{"formula": "ScMo2N4", "sg": "Pnnm, orthorhombic", "xc": "r2SCAN", "net moment [μB/atom]": 0.00}
{"formula": "ScSiS3", "sg": "C2/m, monoclinic", "xc": "r2SCAN", "shear modulus [GPa]": 17, "Young's modulus [GPa]": 42}
{"formula": "Ba4B11O20F", "sg": "Cmc21", "xc": "r2SCAN", "volume [Å³/atom]": 12.1, "observed": "volume 12.04 Å³/atom (296 K, diffraction)"}
{"formula": "Sc2S3", "sg": "Cm", "xc": "r2SCAN+rVV10", "net moment [μB/atom]": 0.00}
{"formula": "Y7CdGa16(0001) surface", "sg": "P6/mmm, hexagonal", "xc": "r2SCAN", "surface energy [J/m2]": 1.35}
{"formula": "Sc3HfN", "sg": "P-3m1", "case": "(0001) surface", "xc": "r2SCAN", "surface energy [J/m2]": 1.22}
{"formula": "Li3ScHfO5", "sg": "Cm, monoclinic", "case": "neutral vacancy on the oxygen sublattice (VO), O-rich", "xc": "r2SCAN", "defect formation energy [eV]": 7.08}
{"formula": "ordered Ta0.75Nb0.25Ni3", "sg": "P4/mmm, tetragonal", "xc": "r2SCAN", "density [g/cm³]": 11.57, "energy above competing phases [meV/atom]": 2, "cohesive energy [eV/atom]": 5.71, "states at Fermi level [per eV per atom]": 0.37}